GGA-PBE predicts that Zr5NbC3N3 [P3m1] has a density ρ of 7.036 g/cc, a mean nearest-neighbour (NN) spacing of 2.300 Å, a length of lattice vector a of 3.267 Å, a c-axis length of 16.01 Å and a ⟨d$_{NN}$⟩ (Zr site, 6-fold coordination) of 2.320 Å.
GGA-PBE predicts that orthorhombic ZnSiN2 [Pna21] has a density ρ of 4.772 g/cc, a mean nearest-neighbour (NN) spacing of 1.828 Å, a length of lattice vector a of 5.283 Å, a unit cell dimension b of 6.310 Å, a c-axis length of 5.072 Å and a ⟨d$_{NN}$⟩ (Si site, 4-fold coordination) of 1.759 Å. When it is measured, a = 5.246, b = 6.28, c = 5.022 Å (powder XRD, on the paper's own axes).
GGA-PBE gives magnesium silicon nitride [#187] a density ρ of 3.320 g/cc, a mean nearest-neighbour (NN) spacing of 1.970 Å, a length of lattice vector a of 3.411 Å, a c-axis length of 3.991 Å and a ⟨d$_{NN}$⟩ (Mg site, 5-fold coordination) of 1.980 Å. When MgSiN2 (Pna21) is measured, the density is 3.12 g/cm³ (X-ray density, X-ray powder diffraction).
GGA-PBE predicts that CoPd [#166] has a density ρ of 10.27 g/cc, a mean nearest-neighbour (NN) spacing of 2.648 Å, a length of lattice vector a of 2.680 Å, a c-axis length of 12.89 Å and a ⟨d$_{NN}$⟩ (Co site, 12-fold coordination) of 2.664 Å.